Calculated properties

tetragonal MgGeSe2 (space group P4/mmm, No. 123) by vdW-DF-cx (remark: doubtful: the gap is so narrow that the bands may be crossed or inverted) → theoretical minimum direct band gap 0.020 eV
tetragonal MgAl2Te4 (space group I422, No. 97), pressure: 4 GPa by PBEsol → DOS within ~0.2 eV of EF 0.089 states/eV per atom
YTi3N4 (space group P63/mmc) by PBEsol → DOS within ~0.4 eV of EF 0.365 states/eV per atom, Voigt–Reuss–Hill shear modulus 175.2 GPa, Young's modulus (Voigt–Reuss–Hill average) 428.5 GPa, elastic constant C11 472.5 GPa, elastic constant C12 131.7 GPa, elastic constant C13 156.1 GPa
orthorhombic Au2CuAgIn4Te8 (space group Amm2, No. 38) by LDA (remark: doubtful: it includes the strain energy of another functional's geometry) → E_f -0.09 eV/atom
rhombohedral B2PAs (space group R3m, No. 160), (10-10) plane strained biaxially by +1.2% by PBEsol → static dielectric constant 9.8
monoclinic C12H8AgN5O3 (space group C2, No. 5), pressure: 4 GPa by r2SCAN+D3(BJ) → longest H–X distance (X = first-shell neighbor) 1.080 Å, volumetric change -14.75 %
monoclinic SiO2 (space group C2/m, No. 12) by PBEsol → mean atomic volume 8.2 Å³ per atom; vs expt.: SiO2 (P3221): volume 12.57 Å³/atom (diffraction)
NpRu2Ge2 (space group I4/mmm) by r2SCAN → DOS within ~0.2 eV of EF 0.994 states/eV per atom, spin polarisation in the vicinity of the Fermi level 60.12 %, maximum site-projected spin moment 3.763 Bohr magnetons
tetragonal CaP2O4 (space group I4/mmm, No. 139) by HSE06 → theoretical Eg 2.01 eV
trigonal Ti2C (space group P-3m1, No. 164) by r2SCAN → bulk elastic modulus 144 GPa
MgV5O12 (space group C2), +1% uniaxial strain along [100] by HSE06 → theoretical Eg 1.26 eV
C16H48Ge4Ga2P2 (space group P-1) by HSE06+D3 → volumetric mass density 1.679 g/cm3, mean NN distance 1.196 Å, unit-cell edge length a 9.050 Å, length of lattice vector b 9.376 Å, lattice parameter c 9.614 Å, average Ga-site bond length (2 nearest neighbors) 1.979 Å
cubic MgPd2Ga (space group Fm-3m, No. 225) by r2SCAN → E_f -0.71 eV/atom
monoclinic NiFe2Se4 (space group C2/m, No. 12), (001) in-plane biaxial strain of -2.25%, no out-of-plane cell relaxation by LDA → net spin moment 0.45 μB/atom
VSi4C5 (space group R3m) by LAK → DOS within ~0.2 eV of EF 0.104 states/eV per atom, spin polarisation in the vicinity of the Fermi level 86.09 %, maximum site-projected spin moment 0.961 Bohr magnetons
orthorhombic Sr4Al5Ga (space group Amm2, No. 38) by r2SCAN → Debye temperature from elastic constants 307.9 K